First-principles data

Within r2SCAN meta-GGA, the (100) surface of PdAu4Ag3 [I4/mmm] (10.1 Å film) is found to have a mean nearest-neighbour (NN) spacing of 2.848 angstrom, a slab thickness between the outermost nuclei of 8.281 angstrom and a separation of the closest pair of atoms of 2.810 angstrom.

The point defect Pd$_{Rh}$ (site 1 of 2) in RuRh$_{4}$Pt$_{7}$ [P-3m1, no. 164] (25% Pd doping) was studied in r2SCAN meta-GGA, where its DOS near E$_{F}$ (about ±0.4 eV) equals 1.450 states/eV per atom.

Within TM, the point defect Ir$_{Pt}$ in TiWCoPt [Pmmm, no. 47] (1 of 8 replaced) (remark: doubtful: it includes the strain energy of another functional's geometry) is found to have a substitutional energy of 0.19 eV.

Within HSEsol, the (010) surface of PbCd2ZnSe4 [Cm] (6.4 Å film) is found to have a calculated energy band gap of 2.28 eV.

Within HSE12s+SOC, Zr$_{4}$AuAs [P4/mcc, no. 124] is found to have a calculated energy band gap of 0.00 eV.

Within OFR2, the point defect Zn$_{Al}$ (next to 2 Al, 4 B and 8 Fe) in Fe$_{4}$Al$_{3}$B$_{2}$ [P4/mmm, no. 123] (1 of 12 replaced) is found to have a DOS near E$_{F}$ (about ±0.4 eV) of 0.609 states/eV per atom.

Ni substituting for Si in chalcopyrite MgSiP2 [I-42d] (1 in 16) was studied in r2SCAN meta-GGA, where its lattice parameter a equals 5.735 angstrom, its c equals 10.12 angstrom, its avg. dopant–NN distance (4 neighbors) equals 2.210 angstrom and its per-atom volume change ΔV/V$_{0}$ equals -0.323 %.

Zn substituting for As in LaPdAs [P63/mmc] (1 in 8) was studied in r2SCAN meta-GGA, where its lattice parameter a equals 4.414 angstrom, its c equals 7.993 angstrom, its avg. dopant–NN distance (3 neighbors) equals 2.541 angstrom and its per-atom volume change ΔV/V$_{0}$ equals 0.221 %.

silicon dioxide [I4$_{1}$/amd, no. 141] was studied in GGA-PBEsol, where its density equals 3.854 g cm⁻³, its mean nearest-neighbour (NN) spacing equals 1.762 angstrom and its average nearest-neighbor distance around Si (CN = 6) equals 1.778 angstrom. In experiments on SiO2 (hexagonal quartz-like), the density is 2.65 g/cm³.

Within SG4, diyttrium carbide electride (11-20) [R-3m, no. 166] (7.1 Å slab) is found to have a DOS near E$_{F}$ (about ±0.2 eV) of 0.864 states/eV per atom.

Within GGA-PBEsol, MoNiGe [Pnma] is found to have a DOS near E$_{F}$ (about ±0.4 eV) of 0.753 states/eV per atom.

Within HISS, the (100) surface of MgZn2WN4 [I-42m] (11.7 Å film) is found to have a CBM depth below vacuum of 5.14 eV.

Within DFT-LDA, the point defect Cl$_{Se}$ (site 3 of 4) in ordered SnS$_{1.2}$Se$_{0.8}$ [Cm, no. 8] (1 of 8 replaced) is found to have a calculated max. energy gap near E$_{F}$ of 0.694 eV and a calculated electronic gap between occupied and empty levels of 0.000 eV. Measurements on undoped SnS1.2Se0.8 (alloy, P-3m1) find an optical gap of 1.71 eV (300 K, piezoreflectance).

Within GGA-PBEsol, hcp erbium metal is found to have a lattice parameter a of 3.522 angstrom, a c of 5.705 angstrom, a density of 9.061 g cm⁻³, a mean nearest-neighbour (NN) spacing of 3.503 angstrom and a separation of the closest pair of atoms of 3.503 angstrom. Measurements on it find a = 3.559, c = 5.585 Å (hcp, 297 K) and a density of 9.07 g/cm³ (hcp).

FeCo2B [Pnma] was studied in HSE06 hybrid DFT, where its calculated energy band gap equals 0.00 eV.

Within HSE06 hybrid DFT, La substituting for Ca in Ca2RuZn3 [R-3m] (1 in 8) is found to have a DOS near E$_{F}$ (about ±0.4 eV) of 0.433 states/eV per atom.

Within r2SCAN-L, the point defect Mo$_{V}^{×}$ in Ta$_{2}$V$_{3}$Mo [R-3m, no. 166] (24 atoms/cell) is found to have a DOS near E$_{F}$ (about ±0.4 eV) of 0.591 states/eV per atom.

Within HSE06 hybrid DFT, PtNiZn$_{3}$ (001) [C2/c, no. 15] (6.4 Å slab) is found to have a DOS near E$_{F}$ (about ±0.2 eV) of 0.340 states/eV per atom.

KSrSb (10-10) [P6$_{3}$/mmc, no. 194] (20.0 Å slab) was studied in DFT-LDA (remark: doubtful: it includes the strain energy of another functional's geometry), where its surface energy σ equals 0.93 J m⁻².

AgCuGa$_{4}$ (101) [P4/mmm, no. 123] (6.8 Å slab) was studied in HSE06 hybrid DFT (remark: doubtful: the cells may differ in a second way, such as a distortion that only some of them made, so their differences needn't come from the stated change), where its work function Φ equals 4.20 eV.

Within GGA-PBEsol, In substituting for Al in Mn2CoAl [F-43m] (1 in 8) (remark: doubtful) is found to have a cell spin magnetic moment of 16 μ_B and a max. atomic spin moment m$_{s}$ of 2.518 μ_B.

Within N12, Pd$_{7}$Pb$_{8}$ [P2/m, no. 10] (remark: doubtful: it includes the strain energy of another functional's geometry) is found to have an enthalpy of formation of -0.21 eV per atom.

Within PBE0, the point defect Te$_{Cd}$ in chalcopyrite cadmium germanium arsenide (1 of 8 replaced) is found to have a calculated max. energy gap near E$_{F}$ of 0.803 eV and a calculated electronic gap between occupied and empty levels of 0.803 eV. In experiments on undoped CdGeAs2 (I-42d), the band gap is 0.57 eV.

The point defect V$_{Zn}^{×}$ in PdCuZnAl [P4mm, no. 99] (32-atom supercell, referenced to the pure elements) was studied in r2SCAN meta-GGA, where its formation energy E$_{f}$ equals 1.32 eV.